Task: estimate the r2SCAN+rVV10 result for CrZn2Se4 (No. 111).
Answer: net moment 0.3 μB/atom

Q: What does HSE give for Sn3CdSe4 (No. 166) (R3m chemical order, 12% hetero-pairs)?
A: The calculated band gap is 0.0 eV.

Q: What does r²SCAN give for AlAgSe2 (No. 40)?
A: The volume is 25 Å³/atom.
As measured, AlAgSe2 (I-42d) has a volume of 23.83 Å³/atom (diffraction).

Q: What does GGA-PBEsol give for PdNiSc2 (No. 123)?
A: The volume is 16 Å³/atom.

Task: estimate the r²SCAN result for IrFeLaAsP (No. 21).
Answer: energy of formation -0.8 eV/atom

Task: estimate the AM05 result for Ag3PO4 (No. 215).
Answer: energy of formation -1.0 eV/atom
Experiment gives Ag3PO4 (cubic, P-43n) a formation enthalpy of -990 kJ/mol (298 K).

Task: estimate the GGA-PBEsol result for Pd8Ir (No. 139).
Answer: density 13.30 g/cm³, mean distance to the nearest neighbour 2.714 Å, lattice constant a 8.208 Å, lattice constant c 3.866 Å and mean distance from the Pd site to its 12 nearest neighbours 2.737 Å

Task: estimate the MACE-MPA-0 (machine-learned potential) result for CoTi3Hf3SeS (No. 174).
Answer: elastic constant C44 69.37 GPa, Poisson's ratio (Hill average) 0.322, longitudinal speed of sound in a polycrystal 4.736 km/s, transverse speed of sound in a polycrystal 2.425 km/s and elastic Debye temperature 317.7 K

Q: What does r²SCAN give for HgPb2Se2Te (No. 8)?
A: The elastic Debye temperature is 143.3 K.

Q: What does r2SCAN+rVV10 give for C3I3N3 (No. 167) (at a pressure of 1.5 GPa)?
A: The volume is 20 Å³/atom.

Task: estimate the rVV10 result for C26H12Br4FeO2S12 (No. 15) ((001) in-plane biaxial strain of -2%).
Answer: density of states within about 0.4 eV of the Fermi level 0.118 states/eV per atom, spin polarisation near the Fermi level -40.10 %, largest spin moment on one atom 3.631 μB, energy relative to the unstrained cell 0.751 meV/atom and mean in-plane stress, positive in tension -0.393 GPa

Q: What does GGA-PBEsol give for Co2YAs2 (No. 139)?
A: The energy of formation is -0.8 eV/atom.

Q: What does r²SCAN give for Ga2MgO4 (No. 62)?
A: The calculated smallest direct gap is 3.875 eV.

Task: estimate the GGA-PBEsol result for ordered NbSe0.5S0.5 (No. 8) ((001) in-plane biaxial strain of -1%).
Answer: density of states within about 0.4 eV of the Fermi level 0.621 states/eV per atom, energy relative to the unstrained cell 3.735 meV/atom and mean in-plane stress, positive in tension -3.413 GPa

Q: What does SevenNet-0 (machine-learned potential) give for Ti5C2N3 (Immm) (-1.5% biaxial strain in the (001) plane)?
A: The volume is 10 Å³/atom.

Q: What does PET-MAD-S 1.6 (machine-learned potential) give for Cu2ZnGeS4 (Ama2)?
A: The shear modulus (Hill average) is 22.69 GPa, the Young's modulus (Hill average) is 61.63 GPa, the Poisson's ratio (Hill average) is 0.358, the longitudinal speed of sound in a polycrystal is 4.870 km/s, the transverse speed of sound in a polycrystal is 2.291 km/s and the elastic Debye temperature is 288.3 K.
As measured, Cu2ZnGeS4 (I-42m) has a Debye temperature of 340 K (polycrystal, from elastic constants, from ultrasonic pulse-echo speeds of sound).